{"compound": "YAu3", "space_group": "Pmmn", "method": "BEEF-vdW, with its ensemble's spread", "formation energy per atom [eV/atom]": -0.7}
{"compound": "γ-silicon nitride", "observed": "Si3N4 (P63/m): volume = 10.40 Å³/atom (295 K, diffraction)", "method": "revPBE+D3", "atomic volume [Å3/atom]": 8}
{"compound": "CsInTe2", "space_group": "C2/c", "method": "PBE+D3", "remark": "it relaxed far from the starting structure", "calculated minimum direct energy gap [eV]": 1.47}
{"compound": "Cs4Ge(P2Se6)2", "space_group": "Pca2_1", "observed": "a = 14.327, b = 7.62, c = 24.63 Å (293 K, diffraction, on the paper's own axes)", "method": "rev-vdW-DF2", "lattice parameter a [Å]": 14.300, "cell parameter along the b axis [Å]": 7.527, "length of lattice vector c [Å]": 24.639}